crystal, symmetry, case, theory, remark, result, lab value
trigonal BSbO4, P3121, -, SevenNet-0 (machine-learned potential), without LO-TO splitting, highest zone-center phonon 936 cm⁻¹, -
rhombohedral gallium indium oxide GaInO3, R3c, -, LDA, -, calculated smallest direct gap 1.801 eV, "GaInO3 (β-Ga2O3 type, C2/m): band gap = 3.3 eV (approximate)"
trigonal indium gallium aluminum selenide InGa2AlSe4, P3m1, (0001) in-plane biaxial strain of +1%, PBE+D3(BJ), -, strain normal to the (0001) plane -0.604 %, -
tetragonal gold vanadium oxide Au4VO4, I-42m, -, MACE-MPA-0 (machine-learned potential), -, volume 16 Å³ per atom, -
PdNiSi2, Pmc21, +3% biaxial strain in the (100) plane, PBEsol, -, longest distance from Ni to its first shell of neighbours 2.421 Å; strain normal to the (100) plane -5.142 %, -
trigonal ordered Na0.5Li0.5Se, P3m1, -, HSEsol, -, calculated band gap 1.2 eV, -
Mg2ZnO3, P-3m1, "+3% uniaxial strain along [0001], other dimensions held", LDA, -, electron effective mass 0.29 electron masses, -
rhombohedral Sb, R-3m, -1% biaxial strain in the (0001) plane, PBE+D3, -, volume 31 Å³ per atom, "unstrained Sb (R-3m): volume = 30.21 Å³/atom (299 K, diffraction)"